Calculated properties

Task: estimate the M08-HX result for N3 Nb1 Sr2 (#15) (remark: doubtful: the step to a band edge, which was taken from another method's bands, may not hold here).
Answer: theoretical band gap 5.66 eV

Q: What does mTASK give for Ge1 Mg6 O8 (#225)?
A: The theoretical band gap is 6.97 eV.

Task: estimate the DFT-HSE06 result for Cd1 Hg2 Te3 (#139) (same cell size and shape as Hg$_2$ZnTe$_3$).
Answer: theoretical band gap 0.00 eV

Q: What does DFT-HSE06 give for Ba1 O3 Zr1 (#221) (same cell size and shape as BaNpO$_3$)?
A: The theoretical band gap is 4.29 eV.
In experiments on unstrained Ba1 O3 Zr1 (Pm-3m), the band gap is 5.1 eV (powder, UV-vis diffuse reflectance).

Q: What does SCAN+rVV10 give for CO2 (P42/mnm) (at 0.5 GPa)?
A: The theoretical band gap is 7.12 eV.

Task: estimate the DFT-HSE06 result for Mg2AgAl (P63/mmc) (on the lattice of Mg2CuAl).
Answer: theoretical band gap 0.00 eV

Task: estimate the HSE06@PBE result for RbCdCO$_3$H (#187).
Answer: theoretical band gap 2.60 eV

Task: estimate the DFT-r2SCAN result for Pt2 Si4 Ti3 (#156).
Answer: theoretical band gap 0.00 eV

Task: estimate the GW (G₀W₀@PBEsol) result for Al2 Ba1 O8 Ti2 (#147).
Answer: theoretical band gap 6.68 eV

Q: What does DFT-HSE06 give for As3 Ga4 In1 N2 (#44)?
A: The theoretical band gap is 0.29 eV.

Task: estimate the DD-RSH-CAM result for Nb2 O5 (#2) (at 8 gigapascals).
Answer: theoretical band gap 4.25 eV
As measured, Nb2 O5 (amorphous) at ambient pressure has a band gap of 3.4 eV.

Task: estimate the DFT-r2SCAN result for TiTaCr2C4 (R-3m) (on the lattice of ZrTaCr2C4).
Answer: theoretical band gap 0.00 eV

Q: What does HISS give for Hf2 Si1 Zn3 (#69)?
A: The theoretical band gap is 0.00 eV.

Task: estimate the WC result for Ba1 F6 Te1 (#5).
Answer: theoretical band gap 4.18 eV

Task: estimate the HISS result for ε-Ag3Sn (Pmmn) (-2% biaxial strain in the (100) plane).
Answer: theoretical band gap 0.00 eV
Experimentally, unstrained Ag3Sn (Pmmn) has a band gap of 0 eV (a metal, no gap).

Q: What does MS-B86bl give for VPd2Au (R-3m)?
A: The theoretical band gap is 0.00 eV.

Task: estimate the DFT-HSE06 result for O2 Si1 (#87) (same cell size and shape as GeO$_2$).
Answer: theoretical band gap 5.70 eV
Measurements on unstrained O2 Si1 (phase not stated) find a band gap of 9.0 eV (indirect).

Q: What does DFT-HSE06 give for Ba1 S4 Sr1 Ti1 (#107)?
A: The theoretical band gap is 0.54 eV.

Task: estimate the DFT-r2SCAN result for antiperovskite Ba$_3$SnO (biaxial ε$_∥$ = +3.6%, (110) plane).
Answer: theoretical band gap 0.00 eV

Task: estimate the DFT-HSE06 result for Au3 Ca2 Cd2 Pd1 (#156).
Answer: theoretical band gap 0.00 eV

Q: What does MS2 give for Mn1 O3 Zr1 (#161)?
A: The theoretical band gap is 2.60 eV.

Q: What does HISS give for La3 Mg1 S1 (#47)?
A: The theoretical band gap is 0.00 eV.

Task: estimate the DFT-HSE06 result for Ag1 Br1 Mg2 O6 (#146).
Answer: theoretical band gap 0.00 eV

Q: What does DFT-HSE06 give for MoPtGa (Cmmm) (on the lattice of MoPtAl)?
A: The theoretical band gap is 0.00 eV.

Q: What does r2SCAN0 give for Ba1 Bi1 Na1 S3 (#11)?
A: The theoretical band gap is 2.82 eV.

Q: What does rev-vdW-DF2 give for C1 O3 Pb1 (#59) (at 8 gigapascals)?
A: The theoretical band gap is 3.36 eV.
When C1 O3 Pb1 (Pnma) at ambient pressure is measured, the band gap is 4.4 eV.

Task: estimate the DFT (LDA) result for Cd3HgSeTe3 (P3m1).
Answer: theoretical band gap 0.00 eV

Task: estimate the r2SCAN+SOC result for B2 FeSi.
Answer: theoretical band gap 0.00 eV
Experimentally, FeSi (B20 (ε), P213) has a band gap of 0.05 eV.

Q: What does PBE0 give for BaSr2CaS4 (Cmmm)?
A: The theoretical band gap is 3.97 eV.

Q: What does mTASK give for Al2 O6 Sr1 Zr1 (#155) (same cell size and shape as BaAl$_2$ZrO$_6$)?
A: The theoretical band gap is 4.75 eV.

Task: estimate the DFT-HSE06 result for B2 HfIr (Pm-3m).
Answer: theoretical band gap 0.00 eV

Task: estimate the PBEsol+SOC result for CoAgCu2 (P2/m).
Answer: theoretical band gap 0.00 eV